SiO2 (space group I4/mmm), +1.5% biaxial strain in the (001) plane by Vashishta (force field) -> atomic volume 17.8 Å3/atom [experimental value: unstrained SiO2 (P3221): volume = 12.55 Å³/atom (diffraction)]
PtPb (space group P63/mmc) by PBEsol -> atomic volume 21.8 Å3/atom [experimental value: volume = 21.49 Å³/atom (diffraction)]
PbZrO3 (space group Amm2), +1% biaxial strain in the (001) plane by PBEsol -> atomic volume 14.6 Å3/atom [experimental value: unstrained PbZrO3 (Amm2): volume = 14.36 Å³/atom (diffraction)]
HgPbO3 (space group R32), -1% biaxial strain in the (0001) plane by PBEsol -> atomic volume 14.7 Å3/atom
hexagonal Ga₃V₃N₈ (space group P6̄), ε_[112̄0] = +1.6%, uniaxial by r2SCAN -> atomic volume 12.9 Å3/atom
rhombohedral GeSi₆ (space group R3m) by GFN1-xTB (tight binding) -> atomic volume 22.3 Å3/atom
cubic SbSe (space group Fm3̄m) by LAK -> atomic volume 28.3 Å3/atom
cubic perovskite PbTiO₃ by vdW-DF-cx -> atomic volume 12.3 Å3/atom [experimental value: PbTiO3 (P4mm): volume = 12.63 Å³/atom (diffraction)]
tetragonal ordered SnSe₀.₅Te₀.₅ (space group P4/mmm) by PBEsol -> atomic volume 28.8 Å3/atom
rock-salt CoH by WC -> atomic volume 6.2 Å3/atom
monoclinic Li₈SrMgB₄O₁₂ (space group P2/m) by MACE-MPA-0 (machine-learned potential) -> atomic volume 10.2 Å3/atom
orthorhombic PdNiGe₂ (space group Pmn2₁), under biaxial strain of -1.6% in the (010) plane by LAK -> atomic volume 15.4 Å3/atom
trigonal Sc₂AlN₃ (space group P3̄m1), ε_[0001] = -1.6%, uniaxial by CHGNet 0.3.0+D3(BJ) (machine-learned potential) -> atomic volume 10.1 Å3/atom
monoclinic W₃ReS₄Te₄ (space group Pm) by r²SCAN+D3(BJ) -> atomic volume 22.2 Å3/atom
full-Heusler MnNi₂Sb by PBE -> atomic volume 13.9 Å3/atom [experimental value: volume = 13.50 Å³/atom (diffraction)]
FeOF (space group P42/m) by PBE+U -> atomic volume 11.3 Å3/atom